HSEsol gives phosphorus replacing nitrogen (site 2 of 2) in ScAl₅N₆ [C2/m, monoclinic] (1 in 18) a theoretical widest gap near the Fermi level of 3.354 eV and a theoretical gap between filled and empty levels of 3.354 eV.

MACE-MPA-0 (machine-learned potential) gives Ge a bulk modulus of 74 GPa. Experimentally, it has a bulk modulus of 77 GPa (diamond cubic).

DFT-LDA gives NbSiC2 [P63mc] a bulk modulus of 208 GPa.

r2SCAN+SOC predicts that phosphorus replacing sulfur in PaSO [F4̄3m, cubic] (1 in 8) has a substitution energy of 1.43 eV.

GGA-PBEsol gives phosphorus replacing arsenic in ZnSiAsBi [R3m, rhombohedral] (1 in 7) a substitution energy of -0.19 eV.

GGA-PBE gives AlInB₄N₆ [Cm, monoclinic] a density of 3.701 g/cm³, a mean distance to the nearest neighbour of 1.545 Å, a lattice constant a of 6.612 Å, a lattice constant b of 8.124 Å, a lattice constant c of 4.722 Å and a β of the conventional cell of 107.9 °.

r²SCAN gives the (101̄1) surface of ilmenite-type NaNbO₃ (13.4 Å film) an ionization potential of 6.84 eV.

GGA-PBE gives Mg₂Cd₃SeTe₄ [Cm, monoclinic] a volume of 33.7 Å³/atom.